DFT results

compound	symmetry	case	method	volume [Å³ per atom]	expt.
trigonal Al3PAsSb	P3m1	+2.4% isotropic strain within the (11-20) plane	PBEsol	24.9	-
rhombohedral Sc2CaSnO6	R3	-	PBEsol	12.3	-
orthorhombic Rb3K3Hg3Te2Se	Imm2	-	r²SCAN	36.3	-
Mo2C	P-3m1	-	HSE06	12.2	-
trigonal W4S3Se5	P3m1	-1.2% isotropic strain within the (0001) plane	r2SCAN+D3(BJ)	19.1	-
In2ZnGeN4	I-4	-	LDA	12.9	-
orthorhombic Mg3S2Se	Immm	-	r2SCAN-L	18.2	-
tetragonal Cu2ZnPbSe4	I-42m	-	MACE-MPA-0 (machine-learned potential)	24.7	-
tetragonal Au3AsTe4	I-42m	+1.5% isotropic strain within the (001) plane	PET-OMAD-S (machine-learned potential)	30.4	-
tetragonal LaPdZnGe2	I-4m2	-	WC	18.9	-
RbBeP	P63/mmc	-	r²SCAN	22.4	-
Mn2AuC	C2/m	-	PET-OMat-S (machine-learned potential)	12.0	-
tetragonal Hf2ZrIn	P4/mmm	-	HISS	22.6	-
tetragonal Ag4CuGaAs	P4/mmm	-	r²SCAN	17.5	-
monoclinic CdInGaSe2Te2	C2	-	PET-MAD-S 1.6 (machine-learned potential)	31.3	-
tetragonal KO4Cl	I-42m	-	MS2	17.2	KO4Cl (Pnma): volume 14.80 Å³/atom (120 K, diffraction)